crystal, space group, system, functional, result, expt.
orthorhombic perovskite GdRuO3, -, "double counting: following, bands: pbesol, kelvin: 600", "PBEsol+DMFT at 600 K, paramagnetic", computed energy gap of the paramagnetic state from dynamical mean-field theory 0.0 eV; m*/m_DFT from DMFT 3.15; Sommerfeld coefficient γ per formula unit from DMFT 47.9 mJ/(mol K²); maximum persistent local magnetic moment along one axis in the paramagnetic state (DMFT) 0.80 μB; largest single-axis instantaneous local moment from dynamical mean-field theory 1.42 μB, -
LiMn2O4, P4332, "double counting: following, bands: pbesol, kelvin: 600", "PBEsol+DMFT at 600 K, paramagnetic", computed energy gap of the paramagnetic state from dynamical mean-field theory 2.4 eV; maximum persistent local magnetic moment along one axis in the paramagnetic state (DMFT) 4.80 μB; largest single-axis instantaneous local moment from dynamical mean-field theory 4.79 μB, LiMn2O4 (Fd-3m): band gap 1.2 eV
MgNiSi2O6, No. 14, "double counting: following, bands: pbesol, kelvin: 600", "PBEsol+DMFT at 600 K, paramagnetic", computed energy gap of the paramagnetic state from dynamical mean-field theory 6.1 eV; maximum persistent local magnetic moment along one axis in the paramagnetic state (DMFT) 1.89 μB; largest single-axis instantaneous local moment from dynamical mean-field theory 1.92 μB, -
vanadium monoselenide, No. 166, "double counting: following, bands: r2scan, kelvin: 600", "r2SCAN+DMFT at 600 K, paramagnetic", computed energy gap of the paramagnetic state from dynamical mean-field theory 1.3 eV; maximum persistent local magnetic moment along one axis in the paramagnetic state (DMFT) 2.93 μB; largest single-axis instantaneous local moment from dynamical mean-field theory 3.04 μB, -
CsNiO2, No. 122, "double counting: following, bands: r2scan, kelvin: 600", "r2SCAN+DMFT at 600 K, paramagnetic", computed energy gap of the paramagnetic state from dynamical mean-field theory 0.0 eV; maximum persistent local magnetic moment along one axis in the paramagnetic state (DMFT) 0.67 μB; largest single-axis instantaneous local moment from dynamical mean-field theory 1.59 μB, -
Sr3Co2O6, No. 64, "double counting: following, kelvin: 600", "PBEsol+DMFT at 600 K, paramagnetic", computed energy gap of the paramagnetic state from dynamical mean-field theory 1.7 eV; maximum persistent local magnetic moment along one axis in the paramagnetic state (DMFT) 3.60 μB; largest single-axis instantaneous local moment from dynamical mean-field theory 3.67 μB, -
Fe5O8, No. 2, "double counting: following, bands: pbesol, kelvin: 600", "PBEsol+DMFT at 600 K, paramagnetic", computed energy gap of the paramagnetic state from dynamical mean-field theory 0.9 eV; maximum persistent local magnetic moment along one axis in the paramagnetic state (DMFT) 4.68 μB; largest single-axis instantaneous local moment from dynamical mean-field theory 4.71 μB, -
HfVO3, No. 62, "double counting: following, bands: r2scan, kelvin: 600", "r2SCAN+DMFT at 600 K, paramagnetic", computed energy gap of the paramagnetic state from dynamical mean-field theory 2.8 eV; maximum persistent local magnetic moment along one axis in the paramagnetic state (DMFT) 2.87 μB; largest single-axis instantaneous local moment from dynamical mean-field theory 2.96 μB, -
O1-cobalt dioxide, -, "double counting: following, kelvin: 600", "PBEsol+DMFT at 600 K, paramagnetic", computed energy gap of the paramagnetic state from dynamical mean-field theory 0.0 eV; m*/m_DFT from DMFT 2.00; Sommerfeld coefficient γ per formula unit from DMFT 19.9 mJ/(mol K²); maximum persistent local magnetic moment along one axis in the paramagnetic state (DMFT) 0.70 μB; largest single-axis instantaneous local moment from dynamical mean-field theory 1.57 μB, -
MgV3Si2O8, No. 166, "double counting: following, bands: pbesol, kelvin: 600", "PBEsol+DMFT at 600 K, paramagnetic", computed energy gap of the paramagnetic state from dynamical mean-field theory 2.6 eV; maximum persistent local magnetic moment along one axis in the paramagnetic state (DMFT) 2.88 μB; largest single-axis instantaneous local moment from dynamical mean-field theory 2.97 μB, -